First-principles data

According to SevenNet-0 (machine-learned potential), Ba3Mg3CdAu4 [Cm] has a shear modulus (VRH average) of 12.09 GPa, a Young's modulus E in the Hill approximation of 32.62 GPa, a max. Γ phonon freq. (computed cell) of 201.1 1/cm, an excess enthalpy over a mechanical mixture of Immm Ba3Mg4Au4 and Immm Ba3Cd4Au4 of -7.057 meV per atom, a Poisson's ratio (Hill) of 0.349 and a polycrystalline longitudinal sound velocity of 2.649 km/s. At the MS2 level, Fe3Si [Fm-3m] (remark: doubtful: the cells may be in different spin or electronic states, so their differences needn't come from the stated change) shows a V/N of 10.5 A^3/atom. Measurements on Fe3Si (Fm-3m) find a volume of 11.24 Å³/atom (diffraction). According to HSE06, an O dopant on a N site in Ga4NAs2Sb [I-4] (1 of 4 replaced) has a computed occupied-unoccupied gap of 0.000 eV. At the HSE06+D3(BJ) level, an ultrathin sheet of VSiTe [P4/nmm] (2L) shows a computed bandgap of 0.00 eV.